DFT results

Compound; Space group; System; Theory; Remark; Result; measured
Ag₂SnGeBr₆; R3; -; HSE06 hybrid DFT; -; computed minimum vertical band gap 2.709 eV; -
ZrAuAl; F-43m; -; SCAN; -; computed minimum vertical band gap 0.693 eV; -
SnGeSi₆; Pmm2; [010], [001] shear strain component = +1.5%; GFN1-xTB (tight binding); -; computed minimum vertical band gap 0.243 eV; -
AgAlCl₄; I-4; -; rVV10; doubtful: it relaxed to a cell whose proportions differ from the given one's by over 8%; computed minimum vertical band gap 3.417 eV; -
ZnIn4P4S; R3m; -; HSE06 hybrid DFT; -; computed minimum vertical band gap 1.358 eV; -
NaICl₆; R-3; -; r2SCAN meta-GGA; -; computed minimum vertical band gap 2.799 eV; -
BaAu₂PbTe₄; I222; -; HSE06 hybrid DFT; -; "computed minimum vertical band gap 0.166 eV; polycrystalline shear modulus in the Voigt-Reuss-Hill approximation 7.97 GPa; Young's modulus E in the Hill approximation 21.06 GPa; ν_VRH 0.322; longitudinal wave speed c_L in a polycrystal 2.057 km s⁻¹; v_t (polycrystal) 1.054 km s⁻¹"; -
ilmenite-type MgSnO3; R-3; -; PBEsol+SOC; -; computed minimum vertical band gap 3.083 eV; -
BaTiNb₂O₈; P-3m1; uniaxial strain ∥ [11-20]: +3%; r2SCAN+D3(BJ); -; computed minimum vertical band gap 3.346 eV; -
Sr4GeTe5; I4/mmm; on the lattice of Sr4SnTe5; evGW0@r2SCAN; -; computed minimum vertical band gap 1.597 eV; -
MgS2; Pa-3; -2% biaxial strain in the (001) plane; GW (G0W0 from r2SCAN); -; computed minimum vertical band gap 4.343 eV; -
CuInGa4Se8; P-42m; -; SG4; -; computed minimum vertical band gap 0.444 eV; -
MgZrIrIn; F-43m; uniaxial strain ∥ [110]: -1.5%; HISS; -; computed minimum vertical band gap 1.952 eV; -
Ag₂Ga₂SSe₃; C2; +0.8% isotropic strain within the (001) plane; HSE06 hybrid DFT; -; "computed minimum vertical band gap 1.561 eV; elastic strain energy 0.758 meV/atom; average in-plane normal stress (+ tensile, − compressive) 0.631 GPa"; -
MgZnGeS₄; I-4; -; mBEEF; -; computed minimum vertical band gap 3.099 eV; -
Cs₂Al₂As₂S; C2/m; at 2 GPa; B3LYP; -; computed minimum vertical band gap 2.908 eV; -
BaS; P63/mmc; -; HSE06 hybrid DFT; -; computed minimum vertical band gap 3.185 eV; BaS (NaCl structure, Fm-3m): smallest direct gap = 3.94 eV (2 K, at X)
MgBeGe₂P₄; I-4; -; HSE06 hybrid DFT; -; computed minimum vertical band gap 2.031 eV; -
Sc3Y2GaN6; P3m1; on the lattice of Sc3In2GaN6; HISS; -; computed minimum vertical band gap 4.191 eV; -
MgGa₂SnAs₄; I-42m; -; r2SCAN meta-GGA; -; computed minimum vertical band gap 0.784 eV; -
SiSSe; I212121; -; r2SCAN meta-GGA; -; computed minimum vertical band gap 2.956 eV; -
PdS2Cl6; P-1; at 2 GPa; HSE12; -; computed minimum vertical band gap 3.395 eV; -
In₂GaN₃; I-4m2; -; r2SCAN meta-GGA; -; computed minimum vertical band gap 0.325 eV; -
half-Heusler HfCoBi; -; -; sX-LDA; -; computed minimum vertical band gap 1.713 eV; -
HgSn₄S₅; R-3m; at the lattice parameters of PbSn₄S₅; HSE06 hybrid DFT; doubtful; computed minimum vertical band gap 0.352 eV; -
ScCu₂GaO₄; P-3m1; at 8 GPa; HSE06 hybrid DFT; -; computed minimum vertical band gap 3.645 eV; -
Mg₃ZnO₄; C2/m; at 4.5 GPa; HSE06 hybrid DFT; -; computed minimum vertical band gap 5.846 eV; -
BiO₂; C2/c; -; DFT-LDA; -; computed minimum vertical band gap 1.161 eV; optical gap = 2.0 eV (monoclinic, powder, UV-Vis diffuse reflectance)
Ag2In2TeSe3; C2; -; HSE12s; -; computed minimum vertical band gap 1.050 eV; -
MgTe; F-43m; uniaxial strain ∥ [110]: -2%; HSE06 hybrid DFT; -; computed minimum vertical band gap 3.190 eV; unstrained MgTe (F-43m): band gap = 3.6 eV
CdSn₄S₅; I4; -; r2SCAN meta-GGA; doubtful: this method may have relaxed the cell to another structure than the given one; computed minimum vertical band gap 0.990 eV; -
Ac2Lu2Te5S; Cm; -1.6% biaxial strain in the (010) plane; HSE06 hybrid DFT; -; "computed minimum vertical band gap 1.299 eV; elastic strain energy 5.378 meV/atom; average in-plane normal stress (+ tensile, − compressive) -1.665 GPa"; -